With DFT (PBEsol), we obtain for beta-HgS (remark: doubtful) a mean distance to the nearest neighbour of 2.548 Å and a mean distance from the Hg site to its 4 nearest neighbours of 2.548 Å.
When CdO (Fm-3m) is measured, the volume is 12.94 Å³/atom (diffraction). Calculations on CdO (space group P4_2/mnm, No. 136) with vdW-DF yield a volume of 18.5 Å³ per atom.
With r2SCAN meta-GGA, we obtain for half-Heusler FeNbSb (shear strain of +6.75% between the [001] and [110] directions) an energy relative to the unstrained cell of 17.84 meV/atom and a shear stress of 4.887 GPa.
With DFT (PBE), we obtain for GeI3Tl (space group P2_1/m, No. 11) a volume of 42.2 Å³ per atom.
With r2SCAN+rVV10, we obtain for WNb3STe7 (space group Pm) a density of 7.486 g/cm³, a mean distance to the nearest neighbour of 2.722 Å, a lattice constant a of 6.503 Å, a lattice constant b of 3.480 Å, a lattice constant c of 13.61 Å and a β of the conventional cell of 91.65 °.
Calculations on BiGe2SbTe5 (space group R3m, No. 160) with HSE06 hybrid DFT (remark: doubtful: the step to a band edge, which was taken from another method's bands, may not hold here) yield a calculated smallest direct gap of 0.443 eV.
Calculations on CoNiPt (space group Imm2, No. 44) (+2% equibiaxial strain in (001)) with DFT (PBE) yield a lattice constant a of 2.706 Å, a lattice constant b of 3.703 Å, a lattice constant c of 7.754 Å, a density of 13.37 g/cm³, a mean distance to the nearest neighbour of 2.565 Å and a shortest distance from Pt to its first shell of neighbours of 2.561 Å.
Calculations on Ge7Si (space group P3m1) with r2SCAN meta-GGA yield a bulk modulus of 75 GPa.
In experiments on BeF2 (P3121), a = 4.739, c = 5.179 Å (trigonal, α-quartz type). In experiments on BeF2 (amorphous), the density is 1.986 g/cm³ (298 K). With DFT (PBEsol), we obtain for alpha-quartz BeF2 (space group P3121) a lattice constant c of 5.227 Å, a density of 2.266 g/cm³ and a mean distance to the nearest neighbour of 1.553 Å.
With r2SCAN meta-GGA, we obtain for Sn2Si5Ge (space group P3m1) (-1% uniaxial strain along [11-20]) a volume of 23.7 Å³ per atom.
With DFT (PBEsol), we obtain for ordered Sr0.5Ca0.5O (space group P-6m2, No. 187) (with the lattice vectors of BaCaO2) a static permittivity of 25.2.
With rev-vdW-DF2, we obtain for Br4Sn (space group P2_1/c, No. 14) (at a pressure of 4 GPa) a hole mass (harmonic mean over directions) of 0.729 m_e.
With MACE-MPA-0 (machine-learned potential), we obtain for Ca2CuSbO4 (space group P4/mmm) a bulk modulus of 92 GPa.
Calculations on La2FeTiS6 (space group Fm-3m) (at 6 GPa) with DFT (PBE) yield a calculated band gap of 0.00 eV.
With DFT (PBEsol), we obtain for AgCo6Nb3W3 (space group Cm, No. 8) (shear strain of +4.5% between the [010] and [001] directions) a calculated band gap of 0.00 eV.
Calculations on ordered MoS0.25Se1.75 (space group Pm, No. 6) (ε_[100] = +1.2%, uniaxial) with HSE06@PBE yield a calculated band gap of 1.12 eV.
With DFT (PBEsol), we obtain for Na3NbS4 (space group P-43m, No. 215) a density of 1.494 g/cm³, a mean distance to the nearest neighbour of 2.479 Å, a lattice constant a of 6.857 Å and a mean distance from the Nb site to its 4 nearest neighbours of 2.276 Å.
Experiment gives unstrained GaN (P63mc) a volume of 11.52 Å³/atom (diffraction). With DFT (PBE), we obtain for zinc-blende GaN (space group F-43m, No. 216) (+0.75% equibiaxial strain in (001)) a volume of 11.8 Å³ per atom.
With DFT (PBE), we obtain for ordered Al0.5In0.5 (space group P4/mmm, No. 123) (ε_[001] = +4.5%, uniaxial) a density of states within about 0.2 eV of the Fermi level of 0.471 states/eV per atom and a uniaxial stress, positive in tension of 1.849 GPa.
Measurements on PbZr0.5Ti0.5O3 (alloy, P4mm) find a refractive index of 2.54 (film, ellipsometry at 633 nm). Measurements on PbZr0.5Ti0.5O3 (perovskite, P4mm) find an electronic permittivity of 5.64 (film, spectroscopic ellipsometry). Calculations on ordered PbZr0.5Ti0.5O3 (space group Pmm2, No. 25) with DFT (PBE) yield a lowest optical phonon at the zone centre (negative if imaginary) of 45.31 cm⁻¹, a mean electronic relative permittivity of 6.144 and a long-wavelength refractive index (mean over directions) of 2.479.
Calculations on Hf4N7Ti3 (space group C2/m, No. 12) (ε_[010] = +2%, uniaxial) with SCAN yield a density of states within about 0.4 eV of the Fermi level of 0.376 states/eV per atom.
Experiment gives Sn (β-Sn, I41/amd) a highest zone-centre phonon of 126.6 cm⁻¹ (Γ5 mode, zero-pressure value of fit to pressure data, Raman spectroscopy). With PBE+rVV10L, we obtain for hcp Sn (remark: without LO-TO splitting) a top optical phonon of 104 cm⁻¹.
Calculations on a two-dimensional structure of HfNbSe6Zr with DFT-LDA (remark: doubtful: it includes the strain energy of another functional's geometry) yield an energy of formation of -1.07 eV per atom.
With DFT (PBE), we obtain for Fe3Mn (space group P4/mmm, No. 123) (remark: doubtful: it includes the strain energy of another functional's geometry) an energy relative to the C2/m structure of -60.82 meV/atom.
Calculations on ordered Hf0.5Zr0.25Ti0.25O2 (space group I-42m, No. 121) (+3% equibiaxial strain in (001)) with MACE-MPA-0 (machine-learned potential) yield a volume of 11.7 Å³ per atom.
Calculations on AlIrRuTi (space group P4mm, No. 99) (+1.2% equibiaxial strain in (110)) with MACE-MPA-0 (machine-learned potential) (remark: without LO-TO splitting) yield a top optical phonon of 351 cm⁻¹.
With DFT (PBE), we obtain for Ru3Ti2W (space group Cmmm, No. 65) (ε_[100] = -1%, uniaxial) a lattice constant a of 4.361 Å, a lattice constant b of 13.26 Å, a lattice constant c of 3.059 Å, a density of 10.94 g/cm³, a mean distance to the nearest neighbour of 2.664 Å and a shortest distance from Ti to its first shell of neighbours of 2.664 Å.
Calculations on BaHfO6PbZr (space group Pmmm, No. 47) (ε_[010] = -1%, uniaxial) with HSE06@PBE yield a calculated band gap of 4.61 eV.
Calculations on GeSi3Sn2 (space group Imm2, No. 44) with DFT-LDA (remark: doubtful: it includes the strain energy of another functional's geometry) yield an energy of formation of 0.11 eV per atom.
Calculations on ordered Ti0.6Zr0.4N (space group R-3m, No. 166) with PET-OMat-S (machine-learned potential) yield an energy of formation of -1.75 eV per atom.
As measured, Mg0.5Zn0.5O (alloy) has a band gap of 4.5 eV (film, metastable solid solution). Calculations on ordered Mg0.5Zn0.5O (space group P3m1, No. 156) with GW (G0W0@PBE) yield a calculated band gap of 3.41 eV.
Calculations on Zr3CN2 (space group C2/m) with DFT (PBEsol) yield a density of states within about 0.4 eV of the Fermi level of 0.274 states/eV per atom.